We ran HSEsol on SnPbGe2Si16 [Pm, No. 6] (+4.5% biaxial (001) strain at constant perpendicular cell length) (remark: doubtful: the step to a band edge, which was taken from another method's bands, may not hold here) and found that its theoretical bandgap energy is 0.00 eV. When Pt2GeSi [P2_1/m, No. 11] ((010) biaxial strain, ε = +1%) is calculated with PBE, the unit cell dimension a is 5.791 Å, the b lattice parameter is 3.635 Å, the unit-cell edge length c is 6.195 Å, the ρ is 12.50 g/cm³, the average nearest-neighbor distance is 2.465 Å and the shortest Pt–neighbor distance in the first coordination shell is 2.423 Å. When Y3NbO7 [Cmmm] is calculated with PBE, the formation energy is -3.34 eV/atom. When TaW3C2 [P6_3/mmc, No. 194] (-2.25% biaxial (10-10) strain at constant perpendicular cell length) is calculated with PBEsol, the near-Fermi-level density of states (DOS, window half-width ≈ 0.4 eV) is 0.659 states/eV per atom, the strain energy per atom is 29.85 meV atom⁻¹ and the half-trace of the in-plane stress tensor (compression negative) is -16.59 GPa. We ran r2SCAN on MgZnO2 [Cm] (at 4 GPa) and found that its first-shell Mg bond distance (max.) is 1.953 Å and its volumetric change is -2.688 %. When HfVO4 [Cm, No. 8] is calculated with PBEsol+U (remark: doubtful), the electron effective mass is 4.46 m_0. We ran PBE on cubic perovskite SrTaO3 (remark: without LO-TO splitting) and found that its maximum zone-center phonon frequency (no LO-TO splitting) is 608 cm-1. We ran r2SCAN on HfZrTiSiO8 [P2, No. 3] ((100) biaxial strain, ε = +1%) and found that its first-shell O bond distance (max.) is 2.366 Å and its out-of-plane strain normal to (100) is -1.141 %. When γ′-Ni3Ga is calculated with r2SCAN, the magnetic moment per atom is 0.23 μB per atom. In the lab, Ni3Ga (Pm-3m) shows a saturation moment per atom of 0.029 μB (doped with 0.1 at.% Fe; printed per Fe atom, magnetization). We ran MACE-MPA-0 (machine-learned potential) on alpha-MoB2 and found that its average volume per atom is 8.8 Å^3/atom. Measurements on it find a volume of 8.14 Å³/atom (diffraction). When AgIn [Imma, No. 74] is calculated with PET-MAD-S 1.6 (machine-learned potential) (remark: doubtful: it relaxed to a cell whose proportions differ from the given one's by over 8%), the formation energy is 0.00 eV/atom. When LaSe [Fm-3m, No. 225] (in the unit cell of LaS) is calculated with SCAN, the theoretical bandgap energy is 0.00 eV. As measured, unstrained LaSe (NaCl type, Fm-3m) has a band gap of 0 eV (a metal, no gap). When GeSi2O6 [C222, No. 21] (at 3 gigapascals) is calculated with r2SCAN+rVV10, the theoretical lowest direct band-gap energy E_dir is 5.016 eV. We ran PBE on PbCdS2 [P4/mmm] (on the lattice of SnCdS2) and found that its bulk modulus K is 70 GPa. We ran PBE+D3(BJ) on InGa3Te4 [P3m1, No. 156] (remark: doubtful: the gap is so narrow that the bands may be inverted) and found that its electron effective mass is 0.36 m_0. We ran LDA on an isolated sheet of FeSe (remark: doubtful; without LO-TO splitting) and found that its maximum zone-center phonon frequency (no LO-TO splitting) is 357 cm-1.